Calculated properties

| Formula | Space group | Method | Remark | Result | expt. |
|---|---|---|---|---|---|
| Cd3BeO4 | Pmn21, #31 | r2SCAN | - | single-crystal elastic constant C44 30.0 GPa; single-crystal elastic constant C55 32.5 GPa; single-crystal elastic constant C66 23.4 GPa | - |
| C12H19Ga | P-1 | r2SCAN+rVV10 | - | electron effective mass perpendicular to the ac plane 3.1 mₑ; effective electron mass in the a direction 19 mₑ; electron effective mass me* along the c direction 35 mₑ | - |
| Sr2Rh3PtSn4 | P-4m2, #115 | r2SCAN | - | reflectance at 450 nm 45 %; reflectance at 550 nm 54 %; reflectance at 633 nm 59 %; reflectance at 650 nm 61 % | - |
| K3H2Br3 | C2/m, #12 | r2SCAN+rVV10 | - | mean atoms-in-molecules (AIM) basin volume for K 22.0 Å^3; mean atoms-in-molecules (AIM) basin volume for H 9.1 Å^3; mean atoms-in-molecules (AIM) basin volume for Br 47.7 Å^3 | - |
| Sc2CoCu2 | I4/mmm, #139 | r2SCAN | - | reflectance at 450 nm 48 %; reflectance at 550 nm 41 %; reflectance at 633 nm 46 %; reflectance at 650 nm 48 % | - |
| Na4Y3TiS8 | R-3m | HSE06 | - | theoretical band gap Eg 2.19 eV | - |
| C30H40N2O2S4 | P-1, #2 | r2SCAN+rVV10 | - | average C Bader charge 0.10 e; average H Bader charge 0.03 e; average O Bader charge -1.24 e; average N Bader charge -1.25 e; average S Bader charge 0.23 e | - |
| Mg2NiSn2 | C2/m | r2SCAN | - | density of states at the Fermi energy 0.38 per eV per atom | - |
| K2BaBe2F8 | R-3m | r2SCAN | - | size of the Ba NMR quadrupolar coupling CQ 97.2 MHz; highest pure quadrupole resonance frequency of barium 48.6 MHz; Vzz(Be) 0.00 ×10²¹ V/m² | - |
| C8H4N2 | Pmn21 | r2SCAN+rVV10 | - | mean atoms-in-molecules (AIM) basin volume for C 10.6 Å^3; mean atoms-in-molecules (AIM) basin volume for H 6.2 Å^3; mean atoms-in-molecules (AIM) basin volume for N 23.4 Å^3 | - |
| Rb4V6O12(TeO6)(TeO3)2 | R-3c | r2SCAN | - | mean atomic volume 16.5 Å³/atom | volume 16.25 Å³/atom (296 K, diffraction) |
| K2CuF4 | I4/mmm, #139 | r2SCAN+U | - | Vzz(K) -0.87 ×10²¹ V/m²; K quadrupolar asymmetry parameter ηQ 0.00; size of the K NMR quadrupolar coupling CQ 1.26 MHz; highest pure quadrupole resonance frequency of potassium 0.631 MHz; Vzz(Cu) 28.5 ×10²¹ V/m²; Cu quadrupolar asymmetry parameter ηQ 0.00 | - |
| half-Heusler FeTiTe | - | r2SCAN | - | n(Fe 3d) per atom summed over filled states 7.2; occupied Fe 3d band centre relative to the VBM -1.02 eV; n(Ti 3d) per atom summed over filled states 3.0; occupied Ti 3d band centre relative to the VBM -1.47 eV; n(Te 5s) per atom summed over filled states 1.6; occupied Te 5s band centre relative to the VBM -12.70 eV | - |
| La2PdPt4Si3 | P-4m2, #115 | r2SCAN | - | n(La 5d) per atom summed over filled states 2.1; EF-referenced center of mass of the occupied La 5d partial DOS -3.00 eV; n(La 4f) per atom summed over filled states 0.2; EF-referenced center of mass of the occupied La 4f partial DOS -2.26 eV; n(Pd 4d) per atom summed over filled states 9.3; EF-referenced center of mass of the occupied Pd 4d partial DOS -2.89 eV | - |
| La2Al2Ge3 | C2/m, #12 | r2SCAN | - | ratio of absorption cross-section to particle volume for a small sphere suspended in water at wavelengths of 400 to 700 nm 10 μm²/μm³; ratio of absorption cross-section to particle volume for a small sphere suspended in water at wavelengths of 700 to 1350 nm 4.7 μm²/μm³ | - |
| BiSb7 | Pm | r2SCAN+rVV10 | metallic, and in good metals electrons carry most of the heat | B/G 1.55; longitudinal wave speed cL 3.20 km/s; transverse elastic wave velocity vt 1.88 km/s; vm 2.09 km/s; θ_Debye 197 K; minimum lattice thermal conductivity 0.39 W/(m·K) | - |